First-principles data

HfO<sub>4</sub>Zr (space group Cmmm); PBEsol (remark: without LO-TO splitting); highest Γ-point phonon frequency: 784 cm-1
CoNi<sub>2</sub>Si<sub>6</sub> (space group Immm), -1% [010] uniaxial strain; r²SCAN+rVV10; density of states within about 0.2 eV of the Fermi energy: 0.127 states/eV per atom
MoSSe (space group P-6m2), ordering with P-6m2 symmetry, 5% of pairs unlike; PET-OMAD-S+D3(BJ) (machine-learned potential); formation energy per atom: -0.9 eV atom⁻¹
LaLi<sub>2</sub>O<sub>7</sub>V<sub>2</sub> (space group I4/mmm); PBE+U; cell volume per atom: 11 Å³/atom
S<sub>2</sub>Se<sub>2</sub>VW (space group P3m1), at a pressure of 1.5 GPa; LDA; magnetization M: 0.1 μ_B/atom
AuCu3Sn4 (space group P2/m); PBEsol+D3; density of states within about 0.2 eV of the Fermi energy: 0.345 states/eV per atom
orthorhombic germanium monosulfide; MACE-MPA-0 (machine-learned potential) (remark: doubtful: it includes the strain energy of another functional's geometry); energy difference ΔE vs. the rock salt (B1) structure: -63.50 meV/atom
CeLaZn<sub>4</sub> (space group Imm2), +1.5% (001) biaxial strain, out-of-plane dimension fixed; PBEsol; largest on-site spin moment: 0.433 μ_B; ΔE vs. the undeformed cell: 4.414 meV/atom; mean in-plane stress σ<sub>∥</sub> (positive = tensile): 2.119 GPa
Na3AsSe4 (space group P-421c); HSE06@PBE; calculated lowest direct band-gap energy E<sub>dir</sub>: 1.271 eV
Fe<sub>2</sub>Ni<sub>2</sub>Pt (space group R-3m); MACE-MPA-0 (machine-learned potential) (remark: without LO-TO splitting); highest Γ-point phonon frequency: 268 cm-1
N<sub>7</sub>Nb<sub>2</sub>Ta<sub>2</sub>V<sub>3</sub> (space group C2/m), +1.2% (001) biaxial strain; PET-OMAD-S (machine-learned potential); ΔE vs. the undeformed cell: 2.772 meV/atom; mean in-plane stress σ<sub>∥</sub> (positive = tensile): 3.899 GPa
Hf<sub>2</sub>N<sub>3</sub>V (space group P2/m), +2.4% (001) biaxial strain; PBEsol; cell length a: 5.531 angstrom; lattice parameter b: 3.182 angstrom; lattice parameter c: 7.436 angstrom; density: 11.42 g/cm3; average distance from each atom to its closest neighbor: 2.167 angstrom; shortest center-to-vertex distance in the Hf coordination polyhedron: 2.118 angstrom
MoSeTe, 2D sheet; revPBE; direction-averaged hole mass m<sub>h</sub> (harmonic mean): 0.807 m0
CdHgS2 (space group R3m), -2.4% biaxial strain in the (0001) plane; r2SCAN; calculated lowest direct band-gap energy E<sub>dir</sub>: 0.497 eV
rutile-type zinc fluoride; r2SCAN; calculated band gap: 4.6 eV [experimental value: band gap = 7.0 eV]
Cl<sub>2</sub>ORu, 2D sheet; MS2; WF: 6.1 eV
Ge<sub>3</sub>Pd<sub>4</sub>Si (space group Pm), at a pressure of 20 GPa; r2SCAN; longest Ge–X distance (X = first-shell neighbor): 2.743 angstrom; volume change: -10.12 %
Se<sub>2</sub>Sn<sub>5</sub>Te<sub>3</sub> (space group R-3m), +2.4% axial strain along [0001] at fixed cross-section; r2SCAN; average distance from each atom to its closest neighbor: 3.124 angstrom; shortest center-to-vertex distance in the Te coordination polyhedron: 3.189 angstrom; longest Te–X distance (X = first-shell neighbor): 3.197 angstrom
InB2N2P (space group Cm); mBJ; conduction-band effective mass: 0.45 m0
ClCs<sub>2</sub>F (space group R-3m), +1.2% (0001) biaxial strain; PBE; calculated band gap: 5.0 eV
NbO<sub>6</sub>Sr<sub>2</sub>Ti (space group P4/mmm); RPBE; density of states within about 0.2 eV of the Fermi energy: 0.209 states/eV per atom
Al<sub>2</sub>GaN<sub>4</sub>Sc (space group Cm), at a pressure of 7.5 GPa; PBEsol; direction-averaged hole mass m<sub>h</sub> (harmonic mean): 1.605 m0
AgAl<sub>2</sub>Co (space group P3m1); PBEsol; cell volume per atom: 14 Å³/atom
Ru<sub>2</sub>Ta<sub>3</sub> (space group P4/mmm); PBEsol; cell volume per atom: 16 Å³/atom
S<sub>3</sub>SeSn<sub>2</sub> (space group P2/m); r²SCAN+rVV10 (remark: doubtful: it includes the strain energy of another functional's geometry); formation energy per atom: -0.6 eV atom⁻¹
S<sub>5</sub>SeSn<sub>2</sub>Zr (space group P3m1); PBE+D3(BJ); formation energy per atom: -0.9 eV atom⁻¹
BaO<sub>8</sub>P<sub>2</sub>Sn (space group C2/m), -3% [010] uniaxial strain; HSE06; calculated band gap: 5.6 eV [experimental value: unstrained BaO8P2Sn (C2/m): optical gap = 3.65 eV (UV absorption edge, UV-Vis absorption)]
bismuth telluride (Bi<sub>2</sub>Te<sub>3</sub>), 2D sheet; HSE06@PBE; calculated band gap: 1.4 eV
Al<sub>3</sub>As<sub>7</sub>Ga<sub>4</sub> (space group Cm), ordering with Cm symmetry, 48% of pairs unlike; r2SCAN; cell volume per atom: 23 Å³/atom
Ge<sub>2</sub>LaNi<sub>2</sub> (space group I4/mmm); PBEsol; cell length a: 4.157 angstrom; lattice parameter c: 9.770 angstrom; density: 7.901 g/cm3; average distance from each atom to its closest neighbor: 2.533 angstrom [experimental value: a = 4.186, c = 9.904 Å (ThCr2Si2-type body-centred tetragonal, 300 K, powder XRD)]
GeS<sub>4</sub>Si (space group I-4); PBEsol; formation energy per atom: -0.5 eV atom⁻¹
SSe<sub>4</sub>SnZn<sub>4</sub> (space group C2/m); optB88-vdW; density of states within about 0.2 eV of the Fermi energy: 0.075 states/eV per atom